[r²SCAN] V3C2N (Immm), +0.5% biaxial strain in the (001) plane (remark: without LO-TO splitting): maximum zone-center phonon frequency (no LO-TO splitting) = 690 cm⁻¹
[r²SCAN] Y2Ni2CSi2 (C2/m, #12), under 1.5 GPa pressure (remark: doubtful: two programs disagree under PBEsol; without LO-TO splitting): maximum zone-center phonon frequency (no LO-TO splitting) = 806 cm⁻¹
[CHGNet 0.3.0 (machine-learned potential)] WGe2 (P6222) (remark: without LO-TO splitting): maximum zone-center phonon frequency (no LO-TO splitting) = 218 cm⁻¹
[SevenNet-l3i5 (machine-learned potential)] ordered Sn0.5Ge0.5Se0.5Te0.5 (Pm, #6) (remark: without LO-TO splitting): maximum zone-center phonon frequency (no LO-TO splitting) = 142 cm⁻¹
[MACE-MPA-0 (machine-learned potential)] Co4HfNbSi4 (Cmmm, #65), uniaxial strain ∥ [100]: +2.4% (remark: without LO-TO splitting): maximum zone-center phonon frequency (no LO-TO splitting) = 493 cm⁻¹
[GGA-PBEsol] CsKHgF6 (P3m1, #156) (remark: without LO-TO splitting): maximum zone-center phonon frequency (no LO-TO splitting) = 444 cm⁻¹
[vdW-DF3-opt1] L12 Pd3Sn (Pm-3m, #221), biaxially strained by +1% in the (110) plane (remark: without LO-TO splitting): maximum zone-center phonon frequency (no LO-TO splitting) = 212 cm⁻¹
[HSE] K4AuHCl2 (P2/m, #10) (remark: without LO-TO splitting): maximum zone-center phonon frequency (no LO-TO splitting) = 427 cm⁻¹
[GGA-PBEsol] wurtzite GaN (P63mc), -2% biaxial strain in the (10-10) plane (remark: without LO-TO splitting): maximum zone-center phonon frequency (no LO-TO splitting) = 708 cm⁻¹ [observed: unstrained GaN (P63mc): highest zone-centre phonon = 692 cm⁻¹ (300 K, inelastic x-ray scattering)]
[HISS] TaNi (P4/nmm, #129) (remark: without LO-TO splitting): maximum zone-center phonon frequency (no LO-TO splitting) = 243 cm⁻¹
[HSE] NaInRuH6 (P312, #149) (remark: without LO-TO splitting): maximum zone-center phonon frequency (no LO-TO splitting) = 1957 cm⁻¹
[HSE] Ca2IrInN (P4/mmm, #123) (remark: without LO-TO splitting): maximum zone-center phonon frequency (no LO-TO splitting) = 792 cm⁻¹
[GGA-PBEsol] CsClF6 (R-3), -0.8% biaxial strain in the (0001) plane (remark: without LO-TO splitting): maximum zone-center phonon frequency (no LO-TO splitting) = 587 cm⁻¹
[HSE] LaAuGa6 (P4/mmm, #123), under 5 GPa pressure (remark: without LO-TO splitting): maximum zone-center phonon frequency (no LO-TO splitting) = 278 cm⁻¹
[HSE] Ba2OsBiO6 (R-3, #148), uniaxial strain ∥ [1-100]: -0.75% (remark: not the ground state; doubtful: the cells may differ in a second way, such as a distortion that only some of them made, so their differences needn't come from the stated change; without LO-TO splitting): maximum zone-center phonon frequency (no LO-TO splitting) = 756 cm⁻¹
[GGA-PBEsol] Ba2Ta2Se2OF2 (I4/mmm, #139), lattice fixed to that of Ba2V2Se2OF2 (remark: doubtful: it relaxed to a cell whose proportions differ from the given one's by over 8%; without LO-TO splitting): maximum zone-center phonon frequency (no LO-TO splitting) = 651 cm⁻¹